| crystal | symmetry | system | expt. | theory | remark | result |
|---|---|---|---|---|---|---|
| CrCoNi2B4 | Pm | +1.5% biaxial strain in the (001) plane | - | DFT (PBEsol) | - | DOS within ~0.2 eV of EF 0.460 states/eV per atom; strain energy 4.267 meV atom⁻¹; average in-plane normal stress (+ tensile, − compressive) 6.122 GPa |
| Mg₆LuSc | P6̄m2, no. 187 | - | - | PET-OMAD-S (machine-learned potential) | - | bulk modulus K 43 GPa |
| GaB₂N₂P | P3m1, no. 156 | - | - | DFT-LDA | - | DOS within ~0.2 eV of EF 0.131 states/eV per atom |
| B1 lanthanum bismuthide | - | - | - | r²SCAN+rVV10 | - | DOS within ~0.2 eV of EF 0.093 states/eV per atom |
| Pb₃ZrTi₂O₉ | Pmm2, no. 25 | +3% equibiaxial strain in (010), other strain components zero | - | vdW-DF-C09 | doubtful | effective mass of electrons 0.96 mₑ |
| CaBSiN | P4/nmm, no. 129 | - | - | PET-OMAD-S (machine-learned potential) | - | ΔHf -0.67 eV per atom |
| V₂WHfN₄ | P3m1, no. 156 | - | - | DFT (PBE) | - | DOS within ~0.4 eV of EF 0.383 states/eV per atom |
| Y₃Ni₆Al₂ | Im3̄m, no. 229 | - | volume 16.10 Å³/atom (diffraction) | DFT (PBE) | - | cell volume per atom 16.1 A^3/atom |
| ScCu2InO4 | P-3m1 | -1% biaxial strain in the (0001) plane | - | r2SCAN meta-GGA | without LO-TO splitting | highest-frequency Γ mode without LO–TO splitting 740 1/cm |
| Fe₃Pt₂Co₃ | P4̄m2, no. 115 | -1% (001) biaxial strain | - | DFT (PBEsol) | - | net magnetization 1.73 Bohr magnetons per atom |
| Ru7Rh2Pt5 | P3m1 | +2.4% biaxial strain in the (10-10) plane | - | DFT (PBEsol) | - | unit-cell parameter c 31.47 angstrom; mass per unit volume 15.54 g/cm3; nearest-neighbor distance averaged over all atoms 2.633 angstrom; smallest first-neighbour distance of platinum 2.694 angstrom; distance from platinum to the furthest atom in its first coordination sphere 2.957 angstrom; strain perpendicular to the (101̄0) plane -1.762 % |
| B₂NP | R3m, no. 160 | +2% (0001) biaxial strain | - | GFN1-xTB (tight binding) | without LO-TO splitting | highest-frequency Γ mode without LO–TO splitting 943 1/cm |
| rutile (titanium dioxide) | - | -3% equibiaxial strain in (001), other strain components zero | unstrained TiO2 (rutile, P42/mnm): smallest direct gap 3.2 eV | HSEsol | - | computed Eg (direct) 3.396 eV |
| MgLiBi | F4̄3m, no. 216 | - | - | DFT (PBE) | - | DOS within ~0.2 eV of EF 0.250 states/eV per atom; Voigt–Reuss–Hill shear modulus 16.69 GPa; E_VRH 42.85 GPa; elastic tensor component C11 46.82 GPa; elastic tensor component C12 26.09 GPa; elastic tensor component C44 22.98 GPa |
| HfZrO4 | Cmmm | - | - | HSE06@PBE | - | computed band-gap energy 5.64 eV |
| nickel monosilicide | Pmmn, no. 59 | - | a = 3.027 Å (powder XRD, on the paper's own axes); NiSi (orthorhombic, Pnma): density 5.92 g/cm³ (theoretical density) | DFT (PBE) | - | mass per unit volume 6.160 g/cm3; nearest-neighbor distance averaged over all atoms 2.355 angstrom; a 3.019 angstrom; lattice parameter b 3.285 angstrom; unit-cell parameter c 4.717 angstrom; minimum pair distance r_min around Ni sites 2.355 angstrom |
| WMo | Cmmm | -2% biaxial strain in the (100) plane | - | EAM (force field) | - | strain energy 21.32 meV atom⁻¹; average in-plane normal stress (+ tensile, − compressive) -10.87 GPa |
| ZrSi5N8 | R-3m | - | - | DFT (PBE) | - | low-frequency dielectric constant 27.2 |
| Sc₂AlN₃ | I4̄m2, no. 119 | - | - | vdW-DF-cx | - | ΘD (elastic) 562.2 K |
| ordered Ta₀.₅Nb₀.₅O₂ | Cmmm, no. 65 | - | - | PET-OMat-S (machine-learned potential) | without LO-TO splitting | highest-frequency Γ mode without LO–TO splitting 664 1/cm |
| ZrNi4Zn | F-43m | +1.6% biaxial strain in the (110) plane | - | DFT (PBE) | - | DOS within ~0.2 eV of EF 0.631 states/eV per atom |
| ordered Ge₂.₅Si₀.₅N₄ | R3̄m, no. 166 | - | - | DFT (PBEsol) | - | hole eff. mass (directional harmonic avg.) 0.744 mₑ |
| Hf4Ni7Ge6 | Im-3m | - | - | SCAN | - | computed band-gap energy 0.00 eV |
| Co₂ZnO₃ | C2/m, no. 12 | ferromagnetic configuration | - | DFT (PBE) | - | ΔHf -0.80 eV per atom |